According to LDA, a (110)-oriented Mg<sub>2</sub>NiAg surface [#123] (19.5 Å thick layer) has a theoretical energy gap of 0.00 eV.

At the HSE06 level, a (001)-oriented YScPd surface [#62] (4.2 Å thick layer) shows a theoretical energy gap of 0.00 eV.

At the HISS level, a nanosheet of CoC<sub>4</sub>N<sub>2</sub>H<sub>8</sub>O<sub>4</sub> [#12] (1L nanosheet) shows a theoretical energy gap of 5.06 eV.

According to PBEsol+DMFT, Zr2Co3Al [P63/mmc] has a theoretical energy gap of 0.00 eV.

At the SG4 level, a (110)-oriented TiIrCoAl surface [#99] (6.4 Å thick layer) shows a theoretical energy gap of 0.00 eV.

According to PBEsol+D3(BJ), KNaGe<sub>2</sub>As<sub>2</sub> [#156] has a theoretical energy gap of 0.35 eV.

According to HSE06, MgNa<sub>2</sub>SiSe<sub>4</sub> [#42] has a theoretical energy gap of 2.47 eV.

At the r²SCAN level, La<sub>2</sub>AsSe [#141] shows a theoretical energy gap of 0.00 eV.

At the PBEsol+DMFT level, a (001)-oriented MnRhP surface [#62] (10.5 Å thick layer) shows a theoretical energy gap of 0.00 eV.

At the HSE06+D3 level, Ge3As2Sb [C2/m] shows a theoretical energy gap of 0.62 eV.

At the HSE06 level, CdHg<sub>3</sub>S<sub>2</sub>Se<sub>2</sub> [#38] shows a theoretical energy gap of 0.44 eV.

According to GAM, NiBaO2(100) [Cmcm] (5.6 Å film) has a theoretical energy gap of 0.26 eV.

At the HSE12 level, a nanosheet of InSbS [#8] (1L nanosheet) shows a theoretical energy gap of 2.06 eV.

At the r2SCAN+SOC level, the (110) surface of V3Mo [Fm-3m] (4.2 Å film) shows a theoretical energy gap of 0.00 eV.

At the HSE06 level, a (001)-oriented VW<sub>2</sub> surface [#139] (9.2 Å thick layer) shows a theoretical energy gap of 0.00 eV.

According to r²SCAN, silver chromium thiophosphate [#13] (remark: not the ground state) has a theoretical energy gap of 1.24 eV. In experiments on it, the optical gap is 1.32 eV (300 K, absorption onset from transmission and reflection).